BeCN2 (P6_3cm, #185) by DFT-r2SCAN -> volume 8 Å³/atom
Cr2Ge (P4/nmm, #129) by DFT-r2SCAN -> volume 15 Å³/atom
CuSnO3 (Cc) by r2SCAN+U -> volume 11 Å³/atom
Mg2NbN3 (C2/m, #12) by DFT-r2SCAN -> volume 10 Å³/atom
Ba2CaMnSe4 (Pnma, #62) by DFT-r2SCAN -> volume 30 Å³/atom
Ruddlesden-Popper Ba2SnO4 (I4/mmm, #139) by DFT-r2SCAN -> volume 16 Å³/atom; vs experiment: volume = 16.17 Å³/atom (diffraction)
Ba3Cu2Ga (P-3m1, #164) by DFT-r2SCAN -> volume 38 Å³/atom
Cs2Se (Fm-3m) by DFT-r2SCAN -> volume 50 Å³/atom